- ZrNb3Al2C2 (P3m1): DFT-r2SCAN E_f -0.63 eV per atom
- Sc3TaCo4 (P4/mmm): DFT-r2SCAN E_f -0.29 eV per atom
- MnAl2O4 spinel (Fd-3m): DFT-r2SCAN E_f -2.93 eV per atom [measured: formation enthalpy -2100 kJ/mol (298 K, thermochemical tables)]
- Ta2O3(TeO3)2 (P21/c): r²SCAN+rVV10 E_f -2.21 eV per atom